Calculated properties

- ZrNiGe (P4/nmm), (001) surface, 12.8 Å film: rev-vdW-DF2 (remark: doubtful: it includes the strain energy of another functional's geometry) surface energy 1.69 J/m2
- S3 Zr1 (P2₁/m), I_S center (site 2 of 3), on 1 of 24 sublattice sites: HSE12 (remark: doubtful: a missing or small moment may come from starting with too little spin, or none) calculated widest gap near the Fermi level 0.446 eV, calculated gap between filled and empty levels 0.000 eV, net spin moment of the cell 0.000 μB, largest spin moment on one atom 0.000 μB [measured: undoped S3 Zr1 (ZrSe3 type, P21/m): optical gap 2.2 eV (optical absorption)]
- Cr1 N6 Ti5 (C2/m): PBEsol (remark: not the ground state) density of states within about 0.4 eV of the Fermi level 0.505 states/eV per atom, spin polarisation near the Fermi level 13.46 %, largest spin moment on one atom 1.767 μB
- ordered Mg₀.₇₅Zn₀.₁₂₅Hg₀.₁₂₅Se₀.₇₅Te₀.₂₅ (Cm): HSE06 volume 27.9 Å³/atom
- Au1 Ga1, film with its surfaces parallel to the (10-10) planes, ca. 10 Å thick: HSEsol+SOC work function 4.28 eV
- Pt1 S6 Sn2 (C2/m), freestanding sheet, layer number N = 1: HSE06@PBE electron affinity 4.61 eV
- Al1 Cr1 Fe2(110) (P4/mmm), 3.9 Å thick film: r²SCAN+SOC (remark: doubtful: it includes the strain energy of another functional's geometry) surface energy 1.93 J/m2
- Ag2 Pt1(10-11) (P-3m1), 9.2 Å thick film: HISS work function 4.56 eV
- TaMoS3Se (P-3m1), neutral S vacancy (site 1 of 3), 36-atom cell, from the pure elements: r²SCAN+rVV10 formation energy 3.62 eV
- chalcopyrite AgGaSe₂, Te_Ga center, 25% Te-doped: SCAN0 calculated widest gap near the Fermi level 1.648 eV, calculated gap between filled and empty levels 1.648 eV, net spin moment of the cell 1 μB, largest spin moment on one atom 0.409 μB [measured: undoped AgGaSe2 (chalcopyrite, I-42d): band gap 1.83 eV (300 K)]
- CoNi3Al4 (Pmmm), Au substituting for Ni (site 2 of 2), 1 in 12: HSE03 spin polarisation near the Fermi level -17.47 %, largest spin moment on one atom 1.513 μB
- Ca3 Co1 In3 Sn2 (P-62m), Mg_Sn center, on 1 of 6 sublattice sites: vdW-DF-cx density of states within about 0.4 eV of the Fermi level 0.593 states/eV per atom
- Be2 C1 N4 Si1 (I-4): TPSS (remark: doubtful: it includes the strain energy of another functional's geometry) energy of mixing from BeCN2 and BeSiN2 in the I-42d structure 69.98 meV/atom
- Cs1 K2 O4 Os1(100) (I-4m2), 6.4 Å thick film: PBEsol magnetic moment 0.12 μB/atom
- Bi2 C1 Ti6(101) (I4/mmm), 9.7 Å thick film: HSE06 (remark: doubtful: it includes the strain energy of another functional's geometry) surface energy 1.24 J/m2
- F6 Li2 Nb1(10-10) (P-31m), 17.1 Å thick film: HSE06 density of states within about 0.2 eV of the Fermi level 0.553 states/eV per atom
- high-pressure delta-V₂O₅, Se_V center, on 1 of 8 sublattice sites: PBEsol (remark: doubtful) net spin moment of the cell 0.325 μB, largest spin moment on one atom 0.035 μB
- Bi2 Rh1 Y1(100) (P4/nmm), 6.8 Å thick film: LDA density of states within about 0.2 eV of the Fermi level 0.465 states/eV per atom
- Ag2 Al1 (P-62m): HISS density of states within about 0.4 eV of the Fermi level 0.227 states/eV per atom
- W6S8TeSe3 (Cm): rev-vdW-DF2 electron effective mass 0.44 m_e
- Ag1 F1 Sr1 Te1(100) (P4/nmm), 8.6 Å thick film: HSE06 ionization potential 3.69 eV
- Al4 Au4 Ba3 (I-42m): PBEsol density of states within about 0.4 eV of the Fermi level 0.645 states/eV per atom
- Sn2Sb2Se5 (P-3m1), S substituting for Se (next to 3 Sb), 5% S: r²SCAN+rVV10 lattice constant a 4.102 Å, lattice constant c 16.62 Å, mean distance from the doped site to its 3 nearest neighbours 2.674 Å, change in volume per atom -0.368 %
- rocksalt InSe(001) (Fm-3m), 17.4 Å thick film: HSE12s work function 4.25 eV [measured: InSe (R3m): work function 4.5 eV ((001) face, XPS secondary-electron cutoff)]
- WC-type MoN (P-6m2): mTASK density of states within about 0.4 eV of the Fermi level 0.507 states/eV per atom
- Ni6SnTe2 (I4mm), (100) surface, 3.7 Å film: HSE12s work function 4.52 eV
- C1 Si1 Ti3(001) (Pnma), 11.8 Å thick film: N12 density of states within about 0.2 eV of the Fermi level 0.906 states/eV per atom
- Cu7 P1 (Fm-3m), neutral Hᵢ center, 32 atoms per supercell: r²SCAN density of states within about 0.4 eV of the Fermi level 0.270 states/eV per atom
- Pb3O4 (P21/c): r²SCAN+rVV10 electron effective mass 0.97 m_e
- C4 Mn1 N6 (P4₂/mnm): PBEsol+DMFT (remark: not the ground state) largest lasting moment of a d shell in the paramagnet 4.791 μB, largest instantaneous moment of a d shell 4.812 μB
- CoMg4 (Pm-3m): PBEsol volume 21.8 Å³/atom
- At1 H4 N1 (P-43m): HSE06 calculated smallest direct gap 3.515 eV